First-principles data

## Pt6Ag2Zn (Fmmm)
M11-L results
calculated band gap: 0.00 eV

## MgTiCl6 (R-3)
HISS results
calculated smallest direct gap: 3.851 eV
shear modulus (Hill average): 21.51 GPa
Young's modulus (Hill average): 50.04 GPa
elastic constant C11: 45.62 GPa
elastic constant C12: 2.77 GPa
elastic constant C13: 17.60 GPa

## Mn3B4 (Immm), +1% biaxial strain in the (010) plane
r2SCAN results
density of states within about 0.2 eV of the Fermi level: 0.308 states/eV per atom
spin polarisation near the Fermi level: -2.62 %
largest spin moment on one atom: 2.452 μB
measured: unstrained Mn3B4 (Immm): ordered moment 2.92 μB (for Mn, the larger of two Mn sites' saturated moments, by neutron diffraction)

## Y4Ni4Ga (C2/m)
PBEsol results
elastic Debye temperature: 249.9 K

## MnTe (I4/m)
r2SCAN results
volume: 27.0 Å³ per atom
measured: MnTe (P63/mmc): volume 25.25 Å³/atom (diffraction)

## SnS2 (R-3m), -1.2% uniaxial strain along [1-100]
LDA results
volume: 22.3 Å³ per atom

## Hf5Cd3 (P4/mmm)
PET-OMat-S (machine-learned potential) results
elastic constant C44: 64.03 GPa
Poisson's ratio (Hill average): 0.292
longitudinal speed of sound in a polycrystal: 3.436 km/s
transverse speed of sound in a polycrystal: 1.861 km/s
elastic Debye temperature: 221.4 K

## ordered Mg0.5Cd0.25Zn0.25O (Pm)
PBEsol+D3 results
hole mass (harmonic mean over directions): 0.998 m_e